Cs₂TlVSe₄ in I4̄2m, No. 121
functional: MACE-MPA-0 (machine-learned potential)
volume per atom: 37.0 Å³/atom

Bi₂SeO₆ in Ccce, No. 68
functional: r²SCAN+D3(BJ)-ATM
volume per atom: 13.8 Å³/atom

CuAg₅As₂S₈ in C2, No. 5
functional: DFT-r2SCAN
volume per atom: 21.8 Å³/atom

CsNaPo in P4/nmm, No. 129
functional: DFT (LDA)
volume per atom: 39.4 Å³/atom

Mg2Zn2S3Se in P4/mmm
functional: DFT-PBEsol
volume per atom: 17.3 Å³/atom

BiSbIn₂O₆ in R3, No. 146
functional: DFT-PBEsol
volume per atom: 14.4 Å³/atom

Cr₄GeC₂As in P6̄m2, No. 187
functional: PET-OMat-S (machine-learned potential)
volume per atom: 11.3 Å³/atom

HfTiNb₂Co₂Si₄ in Cm, No. 8
functional: BEEF-vdW
volume per atom: 14.5 Å³/atom

NiSe₅SF₂ in P1, No. 1
functional: rev-vdW-DF2
volume per atom: 21.0 Å³/atom

MoNiP in Pnma
functional: PET-OMat-S (machine-learned potential)
volume per atom: 12.3 Å³/atom
measured: MoNiP (P-62m): volume = 12.24 Å³/atom (diffraction)

Si₂C₃ in Cm, No. 8
functional: DFT-PBEsol
volume per atom: 9.6 Å³/atom

MgAg₂SiSSe₃ in Cm, No. 8
functional: DFT-HSE06
volume per atom: 24.4 Å³/atom